Computed values

Calculations on ordered Cd₀.₅Hg₀.₅S [R3m, no. 160] (-2.4% isotropic strain within the (0001) plane) with PBE (remark: doubtful: the gap is so narrow that the bands may be crossed or inverted) yield a theoretical energy gap of 0.13 eV.
Calculations on α-Li₃N (-1% isotropic strain within the (0001) plane) with GW (G₀W₀@PBE) yield a theoretical energy gap of 1.76 eV. In experiments on unstrained Li3N (hexagonal alpha-Li3N, P6/mmm), the band gap is 2.18 eV (single crystal, optical measurement).
Calculations on NbVN₂ [Pmm2, no. 25] (+1.6% isotropic strain within the (001) plane) with PBE yield a theoretical energy gap of 0.00 eV.
Calculations on Ru₂Ni₂SiGe₃ [Pm, no. 6] (lattice fixed to that of Co₂Ni₂SiGe₃) with r2SCAN yield a theoretical energy gap of 0.00 eV.
With PBE+D3, we obtain for In₂Ga₂SbP₃ [Cmm2, no. 35] (+3.6% shear, axes [100] and [010]) (remark: doubtful: so small a gap may close between the k-points) a theoretical energy gap of 0.02 eV.
With PBEsol, we obtain for KLiTaNbO6 [R3] a theoretical energy gap of 2.71 eV.
Calculations on Tl₂SiSe₃ [P-1, no. 2] with rSCAN yield a theoretical energy gap of 1.68 eV. As measured, Tl2SiSe3 (phase not stated) has a band gap of 2.1 eV.
With HSE06, we obtain for RbOH [P2₁/m, no. 11] (+1.5% isotropic strain within the (010) plane) a theoretical energy gap of 4.89 eV.